{"formula": "indium scandium zinc oxide (InScZnO4)", "sg": "No. 160", "case": "aluminum dopant on an indium site, 1 in 4", "xc": "r2SCANh", "calculated largest spacing between adjacent energy levels near the Fermi level [eV]": 3.307, "calculated electronic gap between occupied and empty levels [eV]": 3.307}
{"formula": "MgSn3O4", "sg": "I4mm", "case": "neutral Sn-on-Mg antisite, 32-atom cell", "xc": "r2SCAN+D3(BJ)", "calculated largest spacing between adjacent energy levels near the Fermi level [eV]": 1.255, "calculated electronic gap between occupied and empty levels [eV]": 1.255}
{"formula": "CuPt-ordered GaAlAs2", "case": "indium dopant on a gallium site, 1 in 7", "xc": "DFT (LDA)", "calculated largest spacing between adjacent energy levels near the Fermi level [eV]": 0.499, "calculated electronic gap between occupied and empty levels [eV]": 0.499}
{"formula": "tin carbide (SnC)", "sg": "No. 186", "case": "under +0.8% of biaxial strain in the (0001) plane", "xc": "DFT (r2SCAN)", "calculated largest spacing between adjacent energy levels near the Fermi level [eV]": 1.038, "calculated electronic gap between occupied and empty levels [eV]": 1.038}
{"formula": "Ge3Si3N8", "sg": "No. 174", "case": "neutral germanium self-interstitial, 28-atom cell", "xc": "HSE06@PBE", "calculated largest spacing between adjacent energy levels near the Fermi level [eV]": 3.247, "calculated electronic gap between occupied and empty levels [eV]": 0.701}
{"formula": "willemite-II Si3N4", "experimental value": "Si3N4 (Fd-3m): band gap = 5.05 eV", "xc": "DFT (PBE)", "calculated largest spacing between adjacent energy levels near the Fermi level [eV]": 4.056, "calculated electronic gap between occupied and empty levels [eV]": 4.056}
{"formula": "WSeTe", "case": "neutral tellurium vacancy in a sheet, 36-atom cell", "xc": "DFT (PBEsol)", "calculated largest spacing between adjacent energy levels near the Fermi level [eV]": 1.100, "calculated electronic gap between occupied and empty levels [eV]": 1.100}
{"formula": "zinc-blende InP", "sg": "F-43m", "experimental value": "band gap = 1.35 eV (cubic (-43m))", "xc": "RPBE", "calculated largest spacing between adjacent energy levels near the Fermi level [eV]": 0.941, "calculated electronic gap between occupied and empty levels [eV]": 0.941}